Simulation summary

Compound & Space group & Theory & Result & measured \\
\hline
YAg$_2$ & I4/mmm & PBE+D3 & formation energy -0.34 eV/atom & formation enthalpy = -79.8 kJ/mol, or -0.2757 eV/atom (high-temperature direct synthesis calorimetry) \\
NaGe$_3$P$_3$ & Pmc2$_1$ & r2SCAN+rVV10 & atomic volume 22.3 A^3/atom & volume = 22.51 Å³/atom (93 K, diffraction) \\
B1 RbI & - & PBE & computed minimum vertical gap between the valence and conduction bands 3.77 eV & band gap = 6.3 eV (NaCl structure) \\
RbSn$_2$Br$_5$ & I4/mcm & optB86b-vdW & formation energy -1.09 eV/atom & - \\
sinoite (Si$_2$ON$_2$) & - & LDA & unit-cell edge length a 8.860 Å; unit-cell edge length b 5.482 Å; lattice parameter c 4.833 Å & a = 8.891, b = 5.478, c = 4.83 Å (diffraction, on the paper's own axes) \\
AlB2-type ScB$_2$ & - & RPBE & atomic volume 10.2 A^3/atom & volume = 10.08 Å³/atom (diffraction) \\
B1 ScN & - & r2SCAN & formation energy -2.18 eV/atom & formation enthalpy = -285 kJ/mol (298 K) \\
SbSeI & Pnma & vdW-DF3-opt2 & atomic volume 31.4 A^3/atom & volume = 31.15 Å³/atom (diffraction) \\